Computed values

Calculations on NiBaS2 in P4/nmm (+1% uniaxial strain along [110]) with DFT (PBEsol) yield a strain averaged over the two transverse directions of -0.189 %.

Calculations on ThZn2 in P6/mmm with PET-MAD-S 1.6 (machine-learned potential) yield a volume of 21.5 Å^3/atom. In experiments on it, the volume is 21.23 Å³/atom (diffraction).

With DFT (r2SCAN), we obtain for wurtzite Si0.5Ge0.5 a formation enthalpy of 0.03 eV per atom.

Calculations on TiLa2ZnO6 in R-3 with DFT (PBE) yield a lowest optical-branch frequency at the BZ center (negative for an imaginary mode) of -41.67 cm^-1, an ε∞ (isotropic average) of 5.599, a direction-averaged n(0) of 2.366 and a signed birefringence (nε − nω) of -0.086.

Calculations on ZnSnO2 in P21/m with DFT-LDA yield a hole eff. mass (directional harmonic avg.) of 1.418 mₑ.

With GFN1-xTB (tight binding), we obtain for zinc-blende InAs in F-43m (-1% biaxial strain in the (001) plane) (remark: without LO-TO splitting) a highest Γ-point phonon frequency of 232 cm^-1. Experiment gives unstrained InAs (F-43m) a highest zone-centre phonon of 215 cm⁻¹ (polycrystal, far-infrared reflectivity).

With DFT (r2SCAN), we obtain for MgLiF3 in Pm-3m a volume of 9.1 Å^3/atom.

With DFT-LDA, we obtain for WTeMo2O12 in Imm2 a formation enthalpy of -2.04 eV per atom.

With DFT (r2SCAN), we obtain for InAl2ScO6 in R3 (remark: doubtful) a hole eff. mass (directional harmonic avg.) of 4.091 mₑ.

Calculations on SrKCO3F in P-6m2 (on the lattice of KCaCO3F) with HSE06@PBE yield a theoretical lowest direct band-gap energy E_dir of 6.331 eV. In the lab, unstrained SrKCO3F (P-6m2) shows an optical gap of 6.36 eV (single crystal, UV transmission cut-off wavelength).

Calculations on Sb2SSe2 in P3m1 (at 3 GPa) with vdW-DF-cx yield a volume of 25.3 Å^3/atom.

With SevenNet-0 (machine-learned potential), we obtain for half-Heusler CoTiSb a volume of 17.1 Å^3/atom.

Calculations on Hf3TiS8 in I-42m with PET-OMAD-S (machine-learned potential) yield a volume of 19.6 Å^3/atom.

Calculations on WN2 in Fd-3m (+4.5% uniaxial strain along [001], other dimensions held) with DFT (PBE) (remark: doubtful) yield a hole eff. mass (directional harmonic avg.) of 0.208 mₑ.

With PW91, we obtain for ScNa2Te2F in Cmmm a volume of 25.8 Å^3/atom.

Calculations on ordered PbHf0.5Ti0.5O3 in I4mm with DFT (PBEsol) yield an a-axis length of 5.669 Å, a lattice constant c of 8.212 Å, a density ρ of 9.270 g/cc and an average nearest-neighbor distance ⟨dNN⟩ of 2.059 Å.

Calculations on a sheet of TiSnSe4 with PW91 yield a mean density of states in a window of roughly ±0.2 eV centred on EF of 0.220 states/eV per atom.

With DFT (PBE), we obtain for WHfLi2S6 in R3 a density ρ of 4.808 g/cc, an average nearest-neighbor distance ⟨dNN⟩ of 2.385 Å, an a-axis length of 6.367 Å, a lattice constant c of 16.78 Å and an average nearest-neighbor distance at the 4-coordinate S site of 2.542 Å.

Calculations on Ni2CoMn in Pmmm (+1% uniaxial strain along [100]) with MEAM (force field) yield a strain energy of 0.699 meV/atom and a uniaxial stress σ (positive in tension) of 1.949 GPa.

With PET-OMAD-S (machine-learned potential), we obtain for NbTaC in P3m1 (+2% uniaxial strain along [1-100]) a volume of 13.8 Å^3/atom.

Calculations on MoTiSe2S2 in P-6m2 (-1% biaxial strain in the (0001) plane) with DFT-LDA yield a mean density of states in a window of roughly ±0.2 eV centred on EF of 0.259 states/eV per atom.

Calculations on SnTiO4 in Pnc2 (-0.8% uniaxial strain along [010]) with rigid-ion Morse (force field) yield a volume of 11.1 Å^3/atom.

Calculations on rutile HfO2 in P42/mnm with GW (G0W0@LDA) yield a theoretical band gap Eg of 5.80 eV. As measured, HfO2 (monoclinic, P21/c) has a band gap of 5.8 eV.

Calculations on IrVNbHfO8 in Pmmm with DFT (r2SCAN) yield a total magnetic moment per atom of 0.08 μ_B/atom.